Compound  Symmetry  Case  lab value  Functional  Remark  Highest zone-center phonon frequency [cm⁻¹]
BaSrS2O8  R-3  on the lattice of BaSrSe2O8  -  PBEsol  without LO-TO splitting  1133
boron monosulfide (BS)  Fmm2  -  BS (rhombohedral, gamma-GaS type, R-3m): highest zone-centre phonon 1047 cm⁻¹ (powder, 300 K, Raman spectroscopy)  r²SCAN+D3(BJ)  without LO-TO splitting  1016
calcium metastannate (CaSnO3)  R3c  -  -  rigid-ion Morse (force field)  without LO-TO splitting  842
HfThI8  I-4m2  -  -  PBEsol  without LO-TO splitting  160